First-principles data

vdW-DF-cx gives monoclinic C6H12 (space group P21/c) (external pressure of 2 GPa) a calculated smallest direct gap of 7.221 eV.
DD-RSH-CAM predicts that orthorhombic C13H6F4O4Se (space group P212121) has a calculated band gap of 5.16 eV.
SCAN+rVV10 gives tetragonal AgIn8 intermetallic (space group I4/mmm) (external pressure of 2 GPa) a density of states within about 0.2 eV of the Fermi level of 0.385 states/eV per atom.
rVV10 gives tetragonal O (space group P41212) (external pressure of 4 GPa) a calculated band gap of 0.00 eV.
PBEsol gives NbIrSi (space group Pnma) an elastic Debye temperature of 452.4 K.
HSE06 gives tetragonal V6MoFe intermetallic (space group P4/mmm) a calculated band gap of 0.00 eV.
r2SCAN gives monoclinic WSe3O12 (space group C2) a volume of 9.7 Å³ per atom.
r2SCAN gives tetragonal TiMoPt4Ag2 intermetallic (space group P-4m2) an energy of formation of -0.18 eV per atom.
HISS predicts that orthorhombic V11Co intermetallic (space group Immm) has a calculated band gap of 0.00 eV.
HSE06 gives rhombohedral ordered Cd0.8Hg0.2Se0.4Te0.6 (space group R3m) (+1.2% uniaxial strain parallel to [11-20]) a mean transverse strain of -0.400 %.
HSE06 gives trigonal ordered ZrS1.5Se0.25Te0.25 (space group P3m1) a density of states within about 0.4 eV of the Fermi level of 0.181 states/eV per atom.
MACE-MPA-0+D3(BJ) (machine-learned potential) predicts that monoclinic Li2Ga2SiS6 (space group Cc) has a bulk modulus of 39 GPa.
r2SCAN gives tetragonal InSc2CSn (space group P4/mmm) (with the lattice vectors of AgSc2CSn) a reflectance at 589 nm of 52.22 %, a refractive index at 589 nm of 3.226, an extinction coefficient at 589 nm of 3.025, a refractive index at 193 nm of 1.048 and an extinction coefficient at 193 nm of 1.966.
r2SCAN predicts that tetragonal calcium copper zinc selenide (CaCuZn2Se4) (space group I-42m) (+2.4% axial strain along [110] at fixed cross-section) (remark: doubtful: the average over energy may be far from the value at the Fermi level itself, and can even change the other way) has a density of states within about 0.2 eV of the Fermi level of 0.981 states/eV per atom.
PET-OMAD-S (machine-learned potential) predicts that monoclinic AuCu2Sn4 intermetallic (space group C2/m) has an energy of formation of -0.09 eV per atom.
PBEsol gives tetragonal Ba2Fe2OSe2Br2 (space group I4/mmm) a lowest optical phonon at the zone centre (negative if imaginary) of -27.98 cm⁻¹.
SevenNet-0 (machine-learned potential) predicts that orthorhombic lanthanum nickel copper germanide (La2NiCuGe4) (space group Amm2) has a shear modulus (Hill average) of 23.90 GPa, a Young's modulus (Hill average) of 65.97 GPa, a Poisson's ratio (Hill average) of 0.380, a longitudinal speed of sound in a polycrystal of 4.159 km/s, a transverse speed of sound in a polycrystal of 1.828 km/s and an elastic Debye temperature of 226.2 K.
LDA predicts that 3R graphite (C) (+1% uniaxial strain parallel to [11-20]) has an energy relative to the unstrained cell of 2.150 meV/atom and a uniaxial stress, positive in tension of 10.60 GPa.
MACE-MPA-0+D3(BJ) (machine-learned potential) predicts that rhombohedral Sb2Se2Te (space group R-3m) (external pressure of 1 GPa) has a volume of 27.2 Å³ per atom. When Sb2Se2Te (R3m) at ambient pressure is measured, the volume is 28.79 Å³/atom (diffraction).
r2SCAN predicts that Y2Mo2O7 pyrochlore has a volume of 12.3 Å³ per atom. Experiment gives it a volume of 12.17 Å³/atom (diffraction).
rMS-RPBEl gives NaTbO2 (space group R-3m) a largest spin moment on one atom of 5.810 μB.
LDA predicts that CdInAsTe (space group R3m) (remark: without LO-TO splitting) has a top optical phonon of 218 cm⁻¹.
PBEsol gives rhombohedral NaLiSnTeO6 (space group R3) a median energy of the optical transitions of 8.762 eV.
MGGAC predicts that tetragonal ordered Al0.8Ga0.2As (space group I-4) has a hole mass (harmonic mean over directions) of 0.308 m_e.
PBEsol gives orthorhombic HfZr4In intermetallic (space group Cmmm) a bulk modulus of 104 GPa.
BEEF-vdW gives cubic VReFe4 intermetallic (space group F-43m) a net moment of 0.95 μB per atom.
r2SCAN gives IrZn7 (space group Fm-3m) a volume of 13.8 Å³ per atom.
r2SCAN predicts that orthorhombic bismuth niobium oxide (BiNbO4) (space group Cmc21) (+1% uniaxial strain parallel to [100]) has a hole mass (harmonic mean over directions) of 1.432 m_e, an energy relative to the unstrained cell of 1.199 meV/atom and a uniaxial stress, positive in tension of 2.876 GPa.
HSE06 predicts that orthorhombic barium strontium lead fluoride (BaSrPbF6) (space group Imm2) (+2% uniaxial strain parallel to [100]) has a calculated smallest direct gap of 6.775 eV, an energy relative to the unstrained cell of 1.387 meV/atom and a uniaxial stress, positive in tension of 1.371 GPa.
HSE06 gives Li2HgSiSSe3 (space group Cm) a volume of 23.1 Å³ per atom.
PET-OMat-S (machine-learned potential) gives tetragonal CoPd4Zn intermetallic (space group P4/mmm) an energy of formation of -0.21 eV per atom.
r2SCAN gives trigonal Zr2CuAsP (space group P3m1) (external pressure of 10 GPa) a volume of 16.2 Å³ per atom.